Calculated properties

With DFT (r2SCAN), we obtain for Hg substituting for In in HfPdIn in P31m (1 in 9) a unit-cell parameter a of 7.529 Å, a unit-cell edge length c of 3.482 Å, an average distance from the dopant site to its 4 nearest neighbors of 2.761 Å and a relative variation of the volume per atom of -0.319 %. With DFT (r2SCAN), we obtain for monoclinic Mg$_{2}$PdAu$_{6}$ in C2/m a unit-cell parameter a of 12.56 Å, a lattice parameter b of 3.933 Å, a unit-cell edge length c of 6.554 Å, a mass per unit volume of 14.49 g/cm3, a mean nearest-neighbour distance of 2.791 Å and a β angle of the conventional unit cell of 108.7 degrees. With DFT (r2SCAN), we obtain for cobalt substituting for nickel (next to 8 Fe and 4 Mn) in tetragonal Mn$_{3}$Fe$_{6}$PdNi$_{2}$ in P4mm (1 in 8) a unit-cell parameter a of 3.687 Å, a unit-cell edge length c of 11.22 Å, an average distance from the dopant site to its 12 nearest neighbors of 2.626 Å and a relative variation of the volume per atom of 0.234 %. Calculations on ZrTi2Mn in P4/mmm with DFT (r2SCAN) yield a unit-cell parameter a of 3.026 Å, a unit-cell edge length c of 7.259 Å, a mass per unit volume of 6.044 g/cm3, a mean nearest-neighbour distance of 2.672 Å and a shortest interatomic distance d$_{min}$ of 2.554 Å. With DFT (r2SCAN), we obtain for lead substituting for zirconium in trigonal ZrTi$_{2}$N$_{3}$ in P$\bar{3}$m1 (1 in 8) a unit-cell parameter a of 3.090 Å, a unit-cell edge length c of 15.26 Å, an average distance from the dopant site to its 6 nearest neighbors of 2.424 Å and a relative variation of the volume per atom of 1.680 %. With DFT (r2SCAN), we obtain for antimony substituting for sulfur (next to 1 Bi and 2 In) in monoclinic Bi$_{2}$InS$_{4}$I in C2/m (1 in 24) a unit-cell parameter a of 12.93 Å, a lattice parameter b of 3.979 Å, a unit-cell edge length c of 9.713 Å, an average distance from the dopant site to its 3 nearest neighbors of 2.970 Å and a relative variation of the volume per atom of 0.679 %. With DFT (r2SCAN), we obtain for RhP3 in Im-3 a unit-cell parameter a of 8.027 Å. In the lab, it shows a = 7.995 Å. With DFT (r2SCAN), we obtain for Sn2Ge5Si in P1 a unit-cell parameter a of 4.159 Å, a lattice parameter b of 7.175 Å, a unit-cell edge length c of 7.213 Å, a mass per unit volume of 5.141 g/cm3, a mean nearest-neighbour distance of 2.480 Å and a mean interatomic distance between silicon and its 4 nearest neighbouring atoms of 2.479 Å. With DFT (r2SCAN), we obtain for triclinic Li$_{2}$AgMnCl$_{6}$ in P1 a unit-cell parameter a of 6.271 Å, a lattice parameter b of 6.351 Å and a unit-cell edge length c of 6.808 Å. With DFT (r2SCAN), we obtain for mercury substituting for gallium in cubic Li$_{8}$Rh$_{4}$AlGa$_{3}$ in P$\bar{4}$3m (1 in 6) a unit-cell parameter a of 5.984 Å, an average distance from the dopant site to its 8 nearest neighbors of 2.687 Å and a relative variation of the volume per atom of 2.072 %. Calculations on lead substituting for aluminum (next to 6 Al, 2 Fe and 4 La) in orthorhombic LaFeAl$_{4}$ in Pmma (1 in 16) with DFT (r2SCAN) yield a unit-cell parameter a of 7.756 Å, a lattice parameter b of 4.088 Å, a unit-cell edge length c of 7.063 Å, an average distance from the dopant site to its 12 nearest neighbors of 3.080 Å and a relative variation of the volume per atom of 2.105 %. Calculations on Ta substituting for Ge in Ge2N2O in Cm (1 in 12) with DFT (r2SCAN) yield a unit-cell parameter a of 5.814 Å, a lattice parameter b of 9.473 Å, a unit-cell edge length c of 5.158 Å, an average distance from the dopant site to its 4 nearest neighbors of 1.957 Å and a relative variation of the volume per atom of 2.894 %.